Calculated properties

We ran PET-MAD-S 1.6 (machine-learned potential) on Y3Sc2In2N7 (R-3m) and found that its volume is 13.1 Å³/atom. We ran r2SCAN meta-GGA on In4N2PAs (I-4) (+3% biaxial strain in the (001) plane) and found that its volume is 20.9 Å³/atom. We ran EV93 on Ga2Se2Te (R3m) and found that its density of states within about 0.2 eV of the Fermi level is 0.259 states/eV per atom. When Ag4Hg2Si2Te5Se3 (P1) is calculated with MACE-MPA-0 (machine-learned potential), the bulk modulus is 36 GPa. We ran WC on TiCu2Al (F-43m) and found that its volume is 13.4 Å³/atom. Measurements on TiCu2Al (Fm-3m) find a volume of 13.66 Å³/atom (diffraction). When Al5Sn (Cmmm) is calculated with AM05, the density of states within about 0.2 eV of the Fermi level is 0.425 states/eV per atom. When Mo2B (dimolybdenum boride) (P-31m) is calculated with MS-PBEl, the formation energy is -0.07 eV/atom. Experimentally, Mo2B (I4/mcm) has a formation enthalpy of -25.5 kcal/mol (298 K). When BaNi2P2 (I4/mmm) (+3.6% biaxial strain in the (001) plane) is calculated with DFT (PBEsol), the volume is 18.2 Å³/atom. When Mn2AlSi (P4/mmm) is calculated with r2SCAN meta-GGA, the volume is 11.6 Å³/atom. We ran BEEF-vdW on TaWMo2 (C2/m) and found that its volume is 16.5 Å³/atom. We ran GFN1-xTB (tight binding) on Ge3Si2C (I-4m2) and found that its density of states within about 0.2 eV of the Fermi level is 0.050 states/eV per atom, its shear modulus (Hill average) is 40.22 GPa, its Young's modulus (Hill average) is 105.8 GPa, its elastic constant C11 is 156.7 GPa, its elastic constant C12 is 58.44 GPa and its elastic constant C13 is 71.66 GPa. When PtNi5 (Cmmm) is calculated with EAM (force field), the volume is 11.2 Å³/atom. We ran DFT (PBEsol) on Mg2SSe (R-3m) (-1% biaxial strain in the (0001) plane) and found that its energy relative to the unstrained cell is 1.865 meV/atom and its mean in-plane stress, positive in tension is -1.587 GPa. When Sc3Au (Pm-3n) is calculated with PET-OMat-S (machine-learned potential), the bulk modulus is 73 GPa. When EuMg6In2 (P4/mmm) is calculated with DFT (PBEsol), the formation energy is -0.16 eV/atom. We ran PET-OMat-S (machine-learned potential) on Si2C3 (I-4m2) (at 10 GPa) and found that its volume is 9.2 Å³/atom. When Te (tellurium) (R-3) (at 1.5 GPa) is calculated with r2SCAN meta-GGA (remark: without LO-TO splitting), the highest zone-center phonon frequency is 132 cm-1. Experimentally, Te (crystalline tellurium (helical chains), P3121) at ambient pressure has a highest zone-centre phonon of 144 cm⁻¹ (Raman spectroscopy). We ran HSE06 hybrid DFT on γ-germanium selenide (P6_3mc) (remark: doubtful: it includes the strain energy of another functional's geometry) and found that its formation energy is -0.23 eV/atom. As measured, GeSe (Pnma) has a formation enthalpy of -50.3 kJ/mol (298.15 K). When BiInS3 (P21/m) is calculated with r2SCAN meta-GGA, the volume is 25.7 Å³/atom. When Cd3ZnS4 (P-43m) (at 3 GPa) is calculated with B3LYP, the theoretical smallest direct gap is 2.760 eV. We ran DFT (PBEsol) on CsRbNa2BrCl3 (Cm) and found that its shear modulus (Hill average) is 8.60 GPa, its Young's modulus (Hill average) is 22.09 GPa, its Poisson's ratio (Hill average) is 0.284, its longitudinal speed of sound in a polycrystal is 3.094 km/s and its transverse speed of sound in a polycrystal is 1.699 km/s. When MgZnY (P-62m) is calculated with revTPSS, the volume is 22.8 Å³/atom. We ran r2SCAN meta-GGA on CsAgS (P4/nmm) and found that its formation energy is -0.74 eV/atom. When W2NbIr (Ama2) is calculated with r2SCAN+D3(BJ)-ATM, the formation energy is -0.16 eV/atom. When SrZn2GaGe (Imm2) is calculated with optB86b-vdW (remark: doubtful: it includes the strain energy of another functional's geometry), the formation energy is -0.40 eV/atom. When ThTeF2 (Pmmn) (-1.6% uniaxial strain along [001]) is calculated with PET-OMat-S (machine-learned potential), the lowest optical phonon at the zone centre (negative if imaginary) is 55.97 cm⁻¹. We ran BEEF-vdW on Hf2Ta2CN2 (Imm2) and found that its density of states within about 0.2 eV of the Fermi level is 0.375 states/eV per atom. We ran DFT (PBEsol) on Sc5In3N8 (Immm) and found that its mean electron effective mass is 0.36 m_e. When MgHf2C (R3m) is calculated with DFT (PBEsol), the density of states within about 0.2 eV of the Fermi level is 0.616 states/eV per atom, the mean Fermi velocity is 3.228 10⁵ m/s, the shear modulus (Hill average) is 32.80 GPa, the Young's modulus (Hill average) is 88.86 GPa, the Drude plasma energy (mean over directions) is 3.740 eV and the Drude plasma energy (in the basal plane) is 4.224 eV. We ran DFT (PBEsol) on B1 indium arsenide (-1.5% uniaxial strain along [110]) and found that its density of states within about 0.2 eV of the Fermi level is 0.552 states/eV per atom, its mean Fermi velocity is 8.498 10⁵ m/s, its energy relative to the unstrained cell is 1.267 meV/atom and its uniaxial stress, positive in tension is -1.160 GPa. We ran r2SCAN+D3(BJ)-ATM on MgTi2Ir3 (P4/mmm) and found that its volume is 14.9 Å³/atom. We ran rVV10 on fluorite-type cobalt disilicide and found that its volume is 13.0 Å³/atom. In the lab, CoSi2 (Fm-3m) shows a volume of 12.87 Å³/atom (diffraction).